When CoNi2O4 spinel (No. 227) is calculated with r²SCAN, the volume is 9.6 Å³/atom. We ran r2SCAN+U on alpha-vanadyl sulfate and found that its volume is 11.0 Å³/atom. When it is measured, the volume is 11.48 Å³/atom (diffraction). When KORb (No. 216) is calculated with HSE, the volume is 23.9 Å³/atom. When NaCl-type gadolinium arsenide is calculated with r²SCAN, the volume is 25.5 Å³/atom. As measured, it has a volume of 25.08 Å³/atom (diffraction).